formula & symmetry & case & method & result & expt. \\
\hline
wurtzite CdS & P63mc & -1.5% uniaxial strain along [1-100] & DFT-LDA & volume 24.0 Å³ per atom & unstrained CdS (P63mc): volume = 25.12 Å³/atom (diffraction) \\
ordered Ge$_{0.5}$Si$_{0.5}$C & R3m & at 10 GPa & r2SCAN+rVV10 & theoretical band gap 0.40 eV & - \\